First-principles data

crystal, space group, system, theory, remark, result, experiment
L12 Zn3Ti (111) surface, Pm-3m, 11.1 Å thick layer, revPBE, -, surface energy γ 1.55 J/m^2, -
Al3In3SbP5, Cm, -, DFT (LDA), -, hole effective mass mh* harmonically averaged over directions 0.251 m_0; mixing energy relative to InAlSb2 and InAlP2 in the R3m structure 10.09 meV per atom, -
ZnCdSrAs2 (11-20) surface, P3m1, 6.5 Å thick layer, GLLB-SC, -, "computed direct gap Eg,dir 1.381 eV", -
TiSSe, P6_3mc, "atomically thin sheet, thickness of 2 layers", DFT (LDA), doubtful, conduction band minimum below the vacuum level 6.13 eV, -
CuPt-type AlInP2 (11-20) surface, -, 8.1 Å thick layer, HSE06@PBE, -, computed VBM–CBM gap 2.17 eV, "Al0.5In0.5P (alloy, F-43m): smallest direct gap 2.69 eV (film, 5 K)"
Au3In, Pmmn, "(100) surface, 9.4 Å film", PET-OMat-S (machine-learned potential), -, surface energy γ 0.56 J/m^2, -
Ga7As4Sb3, R3, -, DFT (PBE), -, C44 29.34 GPa; Poisson's ratio from the Hill-averaged bulk and shear moduli 0.237; HV (empirical estimate) 4.950 GPa; polycrystalline P-wave velocity 4.280 km s⁻¹; isotropic aggregate VS 2.511 km s⁻¹; Debye temperature from elastic constants 278.7 K, -
AlGaScN3 (11-20) surface, P3m1, 9.2 Å thick layer, DFT (PBE), -, surface energy γ 2.04 J/m^2, -